Simulation summary

Q: What does HSE06@PBE give for Sn3GeO8 in #47 (+1% (010) biaxial strain)?
A: The calculated smallest direct gap is 2.413 eV.

Q: What does HSE06 give for Rb2CaPbBr6 in Fm-3m?
A: The calculated smallest direct gap is 4.643 eV and the hole mass (harmonic mean over directions) is 1.169 m_e.

Q: What does HSE06 give for Sn5CdSe6 in #12?
A: The calculated smallest direct gap is 0.413 eV.

Q: What does r2SCAN+D3(BJ) give for orthorhombic antimony(III) sulfide?
A: The calculated smallest direct gap is 1.588 eV.
Experimentally, it has a smallest direct gap of 1.72 eV (single crystal, optical absorption).

Q: What does HSE06+D3 give for C18H4F4N4S4 in P-1 (at 1 GPa)?
A: The calculated smallest direct gap is 2.259 eV and the hole mass (harmonic mean over directions) is 1.677 m_e.

Q: What does HSE06 give for magnesium telluride in #136 (-1% strain applied along the [100] axis)?
A: The calculated smallest direct gap is 3.294 eV, the median energy of the optical transitions is 6.045 eV, the energy relative to the unstrained cell is 0.080 meV/atom and the uniaxial stress, positive in tension is -0.037 GPa.
Experimentally, unstrained MgTe (F-43m) has a band gap of 3.67 eV (2 K).

Task: estimate the B3LYP result for Sn2SeTe in #8.
Answer: calculated smallest direct gap 1.624 eV

Q: What does HSE06 give for Sc2Hg3Sb4 in #215 (under uniaxial strain of +3.6% in the [110] direction, other dimensions fixed)?
A: The calculated smallest direct gap is 1.016 eV.